Simulation summary

HSE06 predicts that a freestanding sheet of lead oxide PbO (uniaxial strain of +1.5% in the sheet plane, transverse to the shortest primitive vector) has a computed Eg (direct) of 3.369 eV.
PBE predicts that HfPtSe4 [P-3m1] (-2.25% biaxial strain in the (0001) plane) (remark: doubtful: the gap is so narrow that the bands may be crossed or inverted) has a computed Eg (direct) of 0.934 eV.
HSE06@PBE gives the lutetium gallium oxide LuGaO3 [P63/mmc, hexagonal] (-1.6% isotropic strain within the (11-20) plane) a computed Eg (direct) of 4.647 eV.
Experiment gives BaZr0.5Sn0.5O3 (alloy, Pm-3m) a band gap of 4.2 eV (UV-vis diffuse reflectance at room temperature). MS2 predicts that the barium zirconium tin oxide Ba2ZrSnO6 [P4/mmm, tetragonal] has a computed Eg (direct) of 4.071 eV.